Computed values

Stillinger-Weber (force field) gives Cd3Zn3S2Te4 (space group Pm) an isotropic shear modulus μ (Hill approximation) of 26.35 GPa, an isotropic Young's modulus in the Voigt–Reuss–Hill (VRH) scheme of 68.90 GPa, a Poisson's ratio from the Hill-averaged bulk and shear moduli of 0.308, a longitudinal sound speed in the polycrystalline material of 4.155 km/s, a polycrystalline shear wave velocity of 2.190 km/s and a Debye temperature derived from elastic moduli of 240.3 K.
DFT-PBEsol gives C5Hf4Ta (space group I4/m) (remark: without LO-TO splitting) a highest-frequency Γ mode without LO–TO splitting of 645 1/cm.
DFT-PBEsol predicts that Au3In2Ni (space group P3m1) has a V/N of 17.9 Å^3/atom.
HSE03 gives FeCu3 (space group I4/mmm) a V/N of 12.5 Å^3/atom.
DFT-r2SCAN predicts that CMgSeSn (space group Amm2) has a formation enthalpy of 0.01 eV atom⁻¹.
DFT-HSE06 gives Cs3I2ORb (space group Immm) (+1% biaxial strain in the (001) plane) a V/N of 47.0 Å^3/atom.
DFT-HSE06 gives BaSiZn2 (space group Cmcm) a bulk modulus B of 47 GPa.
DFT-r2SCAN predicts that Ta7Mo (space group C2/m) has a density of electronic states g(E) within roughly 0.2 eV on either side of the Fermi level of 1.068 states/eV per atom.
r²SCAN+rVV10 predicts that O8S2Sn (space group C2/m) has a ρ_calc of 3.695 g/cm^3, an average nearest-neighbor distance of 1.528 angstrom, a unit cell dimension a of 9.673 angstrom, a lattice constant b of 6.246 angstrom, a unit-cell parameter c of 4.711 angstrom and a lattice parameter β (conventional cell) of 101.1 deg.
DFT-HSE06 predicts that IrSn2 (space group Fm-3m) has a V/N of 21.3 Å^3/atom. Measurements on it find a volume of 21.22 Å³/atom (diffraction).
PET-OMat-S (machine-learned potential) predicts that In4Ni (space group I41/a) (remark: without LO-TO splitting) has a highest-frequency Γ mode without LO–TO splitting of 179 1/cm.
DFT-r2SCAN predicts that Bi2TeO6 (space group Cmce) (+2% uniaxial strain along [010], other dimensions held) has an average nearest-neighbor distance of 2.058 angstrom, a shortest bond length from Te to its first coordination sphere of 1.878 angstrom and a largest Te–ligand distance in the first coordination shell of 1.963 angstrom.
r²SCANh gives CrF6 (space group R-3) a computed direct band gap of 2.783 eV.
evGW@r²SCAN predicts that ordered Ge0.75Si0.25C (space group P-6m2) has a computed direct band gap of 2.241 eV.
DFT-PBEsol gives Cd4SSeTe2 (space group Cmmm) a density of electronic states g(E) within roughly 0.2 eV on either side of the Fermi level of 0.316 states/eV per atom.
DFT-r2SCAN gives Rh8Cu (space group I4/mmm) a V/N of 13.6 Å^3/atom.
Stillinger-Weber (force field) predicts that CdHg2S3 (space group Cc) has an isotropic shear modulus μ (Hill approximation) of 29.35 GPa, an isotropic Young's modulus in the Voigt–Reuss–Hill (VRH) scheme of 76.67 GPa, a Poisson's ratio from the Hill-averaged bulk and shear moduli of 0.306, a longitudinal sound speed in the polycrystalline material of 3.947 km/s, a polycrystalline shear wave velocity of 2.087 km/s and a Debye temperature derived from elastic moduli of 237.4 K.
MACE-MPA-0 (machine-learned potential) gives Co8GaNiW2 (space group P3m1) an isotropic shear modulus μ (Hill approximation) of 74.22 GPa, an isotropic Young's modulus in the Voigt–Reuss–Hill (VRH) scheme of 199.4 GPa, a C11 of 331.7 GPa, a C12 of 163.7 GPa, a C13 of 146.8 GPa and a C33 of 330.4 GPa.
DFT-HSE06 gives CuFSSr (space group P4/nmm) (-3.6% uniaxial strain along [001]) a computed energy band gap of 2.94 eV. Experimentally, unstrained CuFSSr (P4/nmm) has a band gap of 3.1 eV.
DFT (LDA) predicts that ordered Cd0.5Zn0.5CuO2 (space group Pmmm) (remark: doubtful: it includes the strain energy of another functional's geometry) has a formation enthalpy of -0.89 eV atom⁻¹.
WC gives HfS4V (space group I-4) (spins ferromagnetic) (remark: doubtful: the average over energy may be far from the value at the Fermi level itself, and can even change the other way) a density of electronic states g(E) within roughly 0.4 eV on either side of the Fermi level of 0.490 states/eV per atom.
DFT-PBEsol predicts that Ni7W (space group Fm-3m) (remark: doubtful) has a bulk modulus B of 245 GPa.
LDA+SOC gives NbV5 (space group P-3m1) (+1% uniaxial strain along [0001]) a density of electronic states g(E) within roughly 0.2 eV on either side of the Fermi level of 1.702 states/eV per atom.
DFT-PBEsol gives Hf3PO (space group Cmcm) a V/N of 15.1 Å^3/atom.
HSE06+D3 gives C30H12O4 (space group P-1) (at 6 GPa) a V/N of 7.9 Å^3/atom. As measured, C30H12O4 (P-1) at ambient pressure has a volume of 9.64 Å³/atom (100 K, diffraction).
DFT-r2SCAN gives MnO4V (space group Pmc21) a total magnetic moment per atom of 0.67 Bohr magnetons per atom.
DFT-PBEsol gives Al4Pd5Y (space group P4/mmm) (+1.5% uniaxial strain along [100], other dimensions held) (remark: doubtful) a density of electronic states g(E) within roughly 0.2 eV on either side of the Fermi level of 0.400 states/eV per atom.
HSE06+D3(BJ) gives C5H4N2S2 (space group P21/m) (remark: doubtful: it includes the strain energy of another functional's geometry) a formation enthalpy of 0.06 eV atom⁻¹.
PET-MAD-S 1.6 (machine-learned potential) predicts that Li4Si2Sr3 (space group C2/m) (remark: doubtful: it relaxed to a cell whose proportions differ from the given one's by over 8%; without LO-TO splitting) has a highest-frequency Γ mode without LO–TO splitting of 367 1/cm.
r²SCAN-L predicts that cinnabar-type HgO (+1.5% biaxial strain in the (10-10) plane, other dimensions held) (remark: doubtful) has a hole effective mass (harmonic mean over directions) of 2.203 m_0.
PET-OMAD-S (machine-learned potential) gives InO4Ta (space group Cmcm) (-2.4% biaxial strain in the (001) plane) a V/N of 14.3 Å^3/atom. When unstrained InO4Ta (P2/c) is measured, the volume is 11.98 Å³/atom (diffraction).
rVV10 predicts that PdSe2 (space group P63/mmc) has a density of electronic states g(E) within roughly 0.2 eV on either side of the Fermi level of 0.606 states/eV per atom and a total energy relative to the octahedrally coordinated 1T polytype of 250.5 meV atom⁻¹.